DFT results

PBEsol predicts that TaCuCoAl (P4mm) has a resistivity times mean free path, ρλ (in the basal plane) of 9.018 10⁻¹⁶ Ω m², a Poisson's ratio (Hill average) of 0.303, a longitudinal speed of sound in a polycrystal of 5.348 km/s, a transverse speed of sound in a polycrystal of 2.843 km/s and an elastic Debye temperature of 402.0 K.
MACE-MPA-0 (machine-learned potential) predicts that SrCaPb2S6 (I-42m) has a formation energy of -0.83 eV per atom.
PBE predicts that Mg6SSe4Te (P3m1) has a calculated smallest direct gap of 1.532 eV.
PBE predicts that Hf2ZrTiSi4 (Pm) (+0.75% equibiaxial strain in (100)) has a density of states within about 0.2 eV of the Fermi level of 0.251 states/eV per atom.
r2SCAN gives beta-MoB (Cmcm) (at 2.5 gigapascals) a lattice constant a of 3.141 Å, a lattice constant b of 8.484 Å, a lattice constant c of 3.078 Å, a density of 8.646 g/cm³, a mean distance to the nearest neighbour of 2.078 Å and a shortest distance from B to its first shell of neighbours of 1.842 Å. In experiments on MoB (Cmcm), a = 3.142, b = 8.496, c = 3.072 Å (on the paper's own axes). In experiments on MoB (β, Cmcm) at ambient pressure, the density is 8.4 g/cm³.
PBEsol gives a 2D sheet of WSeTe (uniaxial Δa/a0 = +1.5%, with a the shortest lattice vector) a lowest optical phonon at the zone centre (negative if imaginary) of 139.1 cm⁻¹.
PBEsol predicts that Y8O8STe3 (P4/mmm) has a lattice constant a of 3.852 Å, a lattice constant c of 24.36 Å, a density of 5.760 g/cm³ and a mean distance to the nearest neighbour of 2.442 Å.
rev-vdW-DF2 predicts that GaPbTe (R-3m) (-1% biaxial strain in the (0001) plane) has a density of states within about 0.2 eV of the Fermi level of 0.533 states/eV per atom, an energy relative to the unstrained cell of 1.323 meV/atom and a mean in-plane stress, positive in tension of -0.609 GPa.
SevenNet-0 (machine-learned potential) gives Pb3ZrNb2O9 (Cmmm) (remark: without LO-TO splitting) a highest zone-center phonon frequency of 609 cm⁻¹.
PBE predicts that PtNi3Si4 (Pmc21) ([100] axis strained uniaxially by -1%) has a volume of 13.0 Å³ per atom.
rVV10 gives 2H-WTe2 (P63/mmc) (remark: without LO-TO splitting) a highest zone-center phonon frequency of 231 cm⁻¹.
PBEsol predicts that YGa2AlO6 (R3) (remark: doubtful) has a hole mass (harmonic mean over directions) of 2.442 m_e.